Simulation summary

HfTaO4 (hafnium tantalum oxide) (I4_1md) (with the lattice vectors of HfVO4) was studied in r2SCAN meta-GGA (remark: without LO-TO splitting), where its top optical phonon equals 794 cm⁻¹.
ordered InGaS2.5Se0.5 (C2) (uniaxial strain ε = -1.5% along [100]) was studied in DFT-LDA, where its computed band gap equals 0.00 eV.
ordered VNiGe0.5Si0.5 (P4mm) was studied in DFT (PBEsol), where its density of states within about 0.2 eV of the Fermi level equals 0.978 states/eV per atom, its shear modulus (Hill average) equals 76.03 GPa, its Young's modulus (Hill average) equals 202.4 GPa, its elastic constant C11 equals 257.7 GPa, its elastic constant C12 equals 177.3 GPa and its elastic constant C13 equals 153.6 GPa.
Within MS-B86bl, Ti3ZnC2 (titanium zinc carbide) (P6_3/mmc) is found to have an energy of formation of -0.72 eV per atom.
Within r2SCAN meta-GGA, the Cr-Mn-Al compound Cr2Mn3Al (P4/mmm) (pressurized to 10 GPa) is found to have a lattice constant a of 2.776 Å, a lattice constant c of 8.416 Å, a density of 7.571 g/cm³, a mean distance to the nearest neighbour of 2.370 Å, a shortest distance from Al to its first shell of neighbours of 2.494 Å and a longest distance from Al to its first shell of neighbours of 2.785 Å.
Within GW (G0W0@HSE06), tellurium disulfide (R-3m) is found to have a computed band gap of 0.84 eV.
Within r²SCAN+D3(BJ), Hg2ZnSe3 (mercury zinc selenide) (Cm) is found to have a volume of 26.7 Å³ per atom.
Within WC, Ta2Si (I4/mcm) (-1.2% biaxial strain in the (110) plane) is found to have a density of states within about 0.2 eV of the Fermi level of 0.550 states/eV per atom.
Within GW (G0W0@r²SCAN), GaBNP (Pmc21) (-3.6% uniaxial strain along [100]) is found to have a computed smallest direct gap of 1.450 eV.
Cs2HfCl4Br2 (C2/m) (+3% biaxial strain in the (100) plane) was studied in r2SCAN meta-GGA, where its longest distance from Br to its first shell of neighbours equals 2.626 Å and its strain normal to the (100) plane equals -1.512 %.
Within PBEsol on HSE06 bands+SOC, InS (R3m) (-2.4% biaxial strain in the (0001) plane) is found to have an electron mobility at 300 K (mean over directions) of 567.3 cm²/(V s), an electron mobility at 300 K (in the strained plane, on average) of 499.0 cm²/(V s), an electron mobility at 300 K (normal to the strained plane) of 703.8 cm²/(V s), a hole mobility at 300 K (mean over directions) of 52.41 cm²/(V s), a hole mobility at 300 K (in the strained plane, on average) of 12.41 cm²/(V s) and a hole mobility at 300 K (normal to the strained plane) of 132.4 cm²/(V s). Experimentally, unstrained InS (Pnnm) has an electron mobility of 50 cm²/(V s) (single crystal, 295 K, Hall mobility, Hall effect).
In2AsN (P4/mmm) was studied in DFT-LDA (remark: without LO-TO splitting), where its top optical phonon equals 264 cm⁻¹.